Simulation summary

- Cu2 Ga1 Ni3(100) slab in Cmmm, 11.0 Å film: PBEsol DOS within ~0.2 eV of E_F 0.627 states/eV per atom
- Al3 Cu3 Ni1 in R3m: LDA DOS within ~0.2 eV of E_F 0.334 states/eV per atom
- Ni1 Pd5(101) slab in P4/mmm, 10.6 Å film: LDA DOS within ~0.2 eV of E_F 1.991 states/eV per atom, degree of spin polarisation around E_F -35.88 %, maximum site-projected spin moment 0.904 μ_B
- Ag1 In3 Pt2 Y3(10-10) slab in P-62m, 13.3 Å film: PBEsol DOS within ~0.2 eV of E_F 0.670 states/eV per atom
- HfZrSnSe6 in R3: rVV10 DOS within ~0.2 eV of E_F 0.245 states/eV per atom
- Au1 In1 Pd4(100) slab in C2/m, 4.2 Å film: HSE06 DOS within ~0.2 eV of E_F 0.318 states/eV per atom
- Mg2 Si1(10-10) slab in P-62m, 18.2 Å film: LDA DOS within ~0.2 eV of E_F 0.215 states/eV per atom
- gamma-SrRh2As2(100) slab, 4.0 Å film: MGGAC DOS within ~0.2 eV of E_F 1.016 states/eV per atom
- Mn1 P1 Rh1(010) slab in Pnma, 7.2 Å film: PBEsol DOS within ~0.2 eV of E_F 0.539 states/eV per atom, degree of spin polarisation around E_F -14.48 %, maximum site-projected spin moment 3.242 μ_B
- Y2ScTe2 in P4/mbm, (100) surface, 12.0 Å film: r²SCAN DOS within ~0.2 eV of E_F 1.000 states/eV per atom
- Ru1 Ta2 in I4/mmm: vdW-DF2 DOS within ~0.2 eV of E_F 0.910 states/eV per atom, average band velocity magnitude at E_F 3.845 10⁵ m/s
- Ni3 Pd1(10-10) slab in R-3m, 5.9 Å film: HSE06 DOS within ~0.2 eV of E_F 0.228 states/eV per atom, degree of spin polarisation around E_F -7.25 %, maximum site-projected spin moment 1.252 μ_B
- In3 Ir2 Mg3 Rh1(10-10) slab in P-62m, 19.9 Å film: r²SCAN DOS within ~0.2 eV of E_F 0.393 states/eV per atom
- Co1 Pt3 in R-3m: r²SCAN DOS within ~0.2 eV of E_F 0.949 states/eV per atom, average band velocity magnitude at E_F 4.556 10⁵ m/s, degree of spin polarisation around E_F -30.61 %, maximum site-projected spin moment 2.203 μ_B [measured: Co1 Pt3 (Pm-3m): ordered moment = 1.64 μB (for Co, polarized neutron diffraction)]
- Ge2 Sc7 Te2(010) slab in Imm2, 13.7 Å film: BEEF-vdW DOS within ~0.2 eV of E_F 1.165 states/eV per atom
- Ga1 Mg4 Pt2 Si1(11-20) slab in P-6m2, 10.8 Å film: r²SCAN+SOC DOS within ~0.2 eV of E_F 0.264 states/eV per atom